Compound & Space group & Case & measured & Method & Remark & Result \\
\hline
Fe7Ga3 & C2/m & - & - & r²SCAN & - & cell length a 13.22 Å; length of lattice vector b 3.665 Å; cell parameter along the c axis 5.194 Å; volumetric mass density 8.098 g/cc; average nearest-neighbor distance 2.547 Å; lattice parameter β (conventional cell) 102.0 ° \\
Nb$_6$MoRu & I4/mmm & - & - & GGA-PBEsol & - & single-crystal elastic constant C33 346.9 GPa; single-crystal elastic constant C44 73.93 GPa; Hill-averaged Poisson ratio 0.327; v$_L$ (polycrystal) 5.894 km s⁻¹; aggregate shear-wave velocity V$_S$ 2.990 km s⁻¹; Debye temperature from elastic wave velocities 390.9 K \\
CsBr$_3$(11-20) slab & R-3m & 9.6 Å film & - & HISS+SOC & - & calculated min. direct gap 3.427 eV \\
Sn3PtS7Te & R3m & Cr substituting for Pt, 1 in 4 & - & r²SCAN & doubtful: the moment doesn't fit the electron count, so bands are partly filled on this k-mesh & total spin moment m$_s$ of the cell 2.253 μB; largest local spin magnetic moment μ$_{spin}$ 2.855 μB \\
HfZrCSb & P6$_3$mc & neutral antimony on the hafnium site (SbHf), 32-atom cell & - & rMGGAC & - & density of states within about 0.4 eV of the Fermi energy 0.457 states/eV per atom \\
W$_2$MoVO$_8$(010) slab & Cmmm & 10.2 Å film & - & GGA-PBEsol & doubtful & calculated band gap 0.0 eV \\
Mo$_3$VSeTe$_7$ & P3m1 & arsenic dopant on a tellurium site (As$_\text{Te}$) (site 6 of 7), 1 in 21 & - & r2SCAN+rVV10 & doubtful: the moment doesn't fit the electron count, so bands are partly filled on this k-mesh & total spin moment m$_s$ of the cell 3.09 μB; largest local spin magnetic moment μ$_{spin}$ 1.149 μB \\
CoPd$_2$Cu$_3$Sn$_2$ & Pmmm & - & - & PET-OMat-S (machine-learned potential) & - & energy relative to the composition-weighted average of Co$_3$Cu$_3$Sn$_2$ and Pd$_3$Cu$_3$Sn$_2$ in their Pmmm forms 29.02 meV per atom \\
PtPd$_2$Ag$_6$(100) slab & C2/m & 4.2 Å film & - & r²SCAN & - & work function φ 4.3 eV \\
Ti$_5$Te$_4$ & I4/m & zirconium dopant on a titanium site (ZrTi) (7-fold site), 1 in 15 & - & TM & doubtful: it includes the strain energy of another functional's geometry & substitution energy E$_{sub}$ -0.2 eV \\
CdTe(110) slab & Pnma & 7.9 Å film & CdTe (F-43m): electron affinity 4.28 eV & v2-sregTM & - & E$_{vac}$ − E$_{CBM}$ 3.7 eV \\
Ga$_5$PAs$_3$Sb & R3m & tellurium dopant on an arsenic site (TeAs) (site 1 of 3), 1 in 12 & - & HSE & - & calculated largest eigenvalue gap in the neighborhood of the Fermi level 0.464 eV; calculated energy separation between the highest filled and lowest empty states 0.000 eV \\
La$_3$Rh$_2$CuIn$_3$(10-10) slab & P-62m & 19.5 Å film & - & GGA-PBEsol & - & density of states within about 0.2 eV of the Fermi energy 0.647 states/eV per atom \\
Ca$_2$SnSiO$_6$ & C2/m & - & - & r2SCAN+D3(BJ)-ATM & - & V/N 11 Å3/atom \\
ThPd2Ge2 & - & (100) film, about 8 Å thick, with Si for the outermost Ge & - & GGA-PBEsol & - & density of states within about 0.2 eV of the Fermi energy 0.736 states/eV per atom \\
TaIrZn$_2$ & F-43m & nickel dopant on a zinc site (NiZn) (next to 4 Ir and 4 Zn), 1 in 16 & - & r²SCAN & - & substitution energy E$_{sub}$ 1.0 eV \\
Rh$_2$CuAl(110) slab & Fm-3m & 8.3 Å film & - & rev-vdW-DF2 & doubtful: it includes the strain energy of another functional's geometry & E$_{surf}$ 2.1 J/m² \\
HgZn$_3$S$_3$Te & Cm & neutral sulfur vacancy defect (VS) (site 3 of 3), 32-atom cell, from the pure elements & - & PBEsol+D3(BJ) & doubtful: it includes the strain energy of another functional's geometry & formation energy E$_f$ 3.7 eV \\
CoNi$_2$Al$_2$(10-11) slab & R-3m & 9.1 Å film & - & r2SCAN+rVV10 & - & work function φ 4.4 eV \\
FeCo3 & R-3m & (11-20) surface, 3.7 Å film & - & HISS & - & density of states within about 0.2 eV of the Fermi energy 0.126 states/eV per atom; spin polarization near E$_F$ 76.10 %; largest local spin magnetic moment μ$_{spin}$ 3.358 μB \\
Ba$_2$SrCaSeS$_3$ & Pm & - & - & DSH & - & calculated band gap 3.8 eV \\
BaMgH4 & Cmcm & (110) surface, 3.9 Å film & - & HSE & - & calculated band gap 3.9 eV \\
RuAl$_3$ & P4$_2$/mnm & boron dopant on an aluminum site (BAl) (9-fold site), 1 in 24 & - & r²SCAN & - & calculated energy separation between the highest filled and lowest empty states 0.072 eV \\
HfSn$_2$SiO$_8$ & I-4m2 & germanium dopant on a silicon site (GeSi), 1 in 4 & - & r²SCAN & - & cell length a 6.704 Å; cell parameter along the c axis 6.409 Å; average of the 4 shortest interatomic distances from the doping site 1.760 Å; relative variation of the volume per atom 0.718 % \\